[hybrid DFT (HSE06)] Sc3BiTe2 in Immm, #71, (001)-oriented surface, slab thickness = 18.6 Å: calculated band gap = 0.0 eV
[DFT (LDA)] GaAl3P4 in Amm2, neutral P vacancy (next to 4 Al), 32-atom cell: net spin magnetisation per cell = 0.904 μ_B, largest local spin magnetic moment μ_spin = 0.066 μ_B
[TPSSh] V2O5 in P-1, #2: calculated widest DOS gap near the Fermi level EF = 2.696 eV, calculated gap between the highest occupied and lowest unoccupied levels = 2.696 eV; vs experiment: V2O5 (Pmmn): optical gap = 2.31 eV (powder, diffuse reflectance)
[MACE-MPA-0 (machine-learned potential)] MgSn4ZnO6, neutral antisite Zn on the Sn sublattice (site 2 of 4) in a sheet, 36-atom host supercell, chemical potentials taken from the elemental phases: defect formation enthalpy ΔHf = 0.3 eV
[hybrid DFT (HSE06)] Mg6Rh2Pt in P-3m1, #164, Ir-for-Pt substitution, 1 of 4 replaced: density of electronic states g(E) within roughly 0.4 eV on either side of the Fermi level = 0.221 states/eV per atom
[r²SCAN+SOC] Ag7Cu3 in P4mm, #99, (110)-oriented surface, slab thickness = 4.0 Å: work function φ = 4.3 eV
[PET-OMat-S (machine-learned potential)] Sr3Pt4Zn4 in I-42m, neutral Pt vacancy, 33-atom cell, from the pure elements: defect formation enthalpy ΔHf = 1.2 eV
[HSE03] Mn2AuC in R-3m, (11-20) surface, 5.8 Å film (remark: doubtful: it includes the strain energy of another functional's geometry): γ_surf = 1.6 J m⁻²